CdCl2-type nickel chloride by B3LYP (remark: it relaxed far from the starting structure) → volume per atom 31.1 Å³/atom; vs measured: volume = 20.31 Å³/atom (diffraction)
Ba2B6O9(OH)4 (P21) by HSEsol → ΔH$_{f}$ -2.45 eV per atom
lithium iodate (P6$_{3}$, hexagonal) by DFT (r2SCAN) (remark: of the electrons alone, at long wavelengths) → refr. index 1.85, birefringence Δn 0.130; vs measured: refractive index = 1.86 (single crystal), size of the birefringence = 0.15 (α, single crystal, approximate, no - ne)
cubic GaV$_{4}$S$_{8}$ by RPBE → volume per atom 18.4 Å³/atom; vs measured: volume = 17.34 Å³/atom (diffraction)
K2CuIn3Se6 (C2/c) by vdW-DF-cx → ΔH$_{f}$ -0.72 eV per atom
C16 Zr$_{2}$Ni, at the r2SCAN geometry by RPA → E$_{coh}$ 5.68 eV per atom
monoclinic GaTe (C2/m) by PET-OMat (a learned potential that was trained on PBE), at its own relaxed structure and not DFT's → volume per atom 35.0 Å³/atom; vs measured: volume = 29.94 Å³/atom (diffraction)
V$_{5}$Ge$_{3}$ (I4/mcm, tetragonal) by MS2 → lattice parameter a 9.524 angstrom, c lattice constant 4.784 angstrom; vs measured: a = 9.55, c = 4.83 Å (W5Si3 type)
RbPb$_{2}$Br$_{5}$ (I4/mcm, tetragonal), using the r2SCAN-rVV10 relaxed structure by HSE06 with spin-orbit coupling → computed bandgap 3.22 eV; vs measured: optical gap = 3.51 eV (tetragonal layered, powder, optical absorption spectroscopy)
3R-LaCuO$_{2}$ by r2SCAN+D3 → ΔH$_{f}$ -2.48 eV per atom
o-terbium manganite by revPBE+D3 (remark: of the electrons alone, at long wavelengths) → refr. index 2.91, birefringence Δn 0.379
manganese metasilicate clinopyroxene by r2SCANh (remark: in its own antiferromagnetic order) → total magnetic moment per atom 0.00 Bohr magnetons per atom
A15 Ti3Ir (Pm-3n) by LAK → μ$_{spin}$(Ti) 0.37 μ_B
L21 Pd$_{2}$ZrAl by MS2 → ΔH$_{f}$ -0.82 eV per atom
sodium metaborate (R-3c, rhombohedral) by vdW-DF2 → computed bandgap 4.06 eV
terbium tetraboride (P4/mbm, tetragonal) by B3LYP → lattice parameter a 7.127 angstrom, c lattice constant 4.052 angstrom; vs measured: a = 7.13 Å (tetragonal)
rocksalt europium selenide by PBE0 → computed bandgap 1.62 eV; vs measured: optical gap = 1.78 eV (298 K, optical absorption threshold)
Ag3VO4 (C2/c) by PBE0 → volume per atom 15.3 Å³/atom; vs measured: volume = 14.55 Å³/atom (153 K, diffraction)
enargite-type copper thiophosphate, at the r2SCAN geometry by LC-ωPBE → computed bandgap 7.08 eV
CeRhIn$_{5}$ (P4/mmm, tetragonal) by DFT-LDA → volume per atom 22.1 Å³/atom
neighborite (sodium magnesium fluoride) by MS2 → elastic stiffness c33 129 GPa, elastic stiffness c44 42.1 GPa, elastic stiffness c66 46.7 GPa
antifluorite lithium sulfide by MS2 → ΔH$_{f}$ -1.47 eV per atom; vs measured: formation enthalpy = -441.4 kJ/mol (298 K)
BaMn2As2 (I4/mmm) by optB86b-vdW → μ$_{spin}$(Mn) 3.28 μ_B; vs measured: ordered moment = 3.88 μB (tetragonal ThCr2Si2-type, for Mn, 10 K, neutron powder diffraction)
Bi$_{2}$Ge$_{3}$O$_{9}$ (P6$_{3}$/m, hexagonal) by DFT-LDA → lattice parameter a 6.845 angstrom, c lattice constant 9.823 angstrom; vs measured: a = 7.006, c = 9.786 Å (diffraction)